Simulation summary

When the (100) surface of Ga4AlSb5 (Imm2) (8.7 Å film) is calculated with PBEsol+D3, the valence band maximum below the vacuum level is 4.65 eV. When a (110)-oriented surface of LaAlGe (#109) (slab thickness = 7.7 Å) is calculated with DFT (PBE), the work function φ is 3.56 eV. When HfZrTiSe6 (R3) is calculated with PBE+D3(BJ) (remark: doubtful), the density of electronic states g(E) within roughly 0.2 eV on either side of the Fermi level is 0.154 states/eV per atom. We ran r2SCAN meta-GGA on a neutral N vacancy defect (site 3 of 3) in Nb₂W₂CN₃ (#6) (24 atoms per supercell, pure elements as reference) and found that its formation energy is 3.30 eV. We ran DFT (PBEsol) on InGaO₃ II and found that its volume is 11.8 Å3/atom. In experiments on it, the volume is 11.42 Å³/atom (diffraction). We ran DFT-LDA on Ga₅AlSbAs₅ (#3) (remark: doubtful: it includes the strain energy of another functional's geometry) and found that its ΔH_mix relative to Ga₅AlSb₆ (C222) and Ga₅AlAs₆ (C222) is 10.61 meV per atom. We ran HSE06@PBE on a (010)-oriented surface of In₂GaP₃ (#44) (slab thickness = 18.2 Å) and found that its calculated minimum vertical band gap is 1.695 eV. We ran DFT (PBE) on a (110)-oriented surface of ZnO (#216) (slab thickness = 6.5 Å) and found that its specific surface energy is 0.86 J/m2. We ran DFT (PBEsol) on a (100)-oriented surface of FeCo₃ (#10) (slab thickness = 8.4 Å) and found that its specific surface energy is 2.90 J/m2. When an isolated sheet of Hf₂VSe₆ (#12) (layer count 1) is calculated with PET-OMat-S (machine-learned potential) (remark: doubtful: it includes the strain energy of another functional's geometry), the ΔEf is -1.08 eV per atom. We ran DFT (PBEsol) on MnFe2Co2 (C2/m) and found that its ΔEf is 0.06 eV per atom. We ran DFT (PBE) on Al₃GaP₄ (#215) and found that its volume is 20.8 Å3/atom.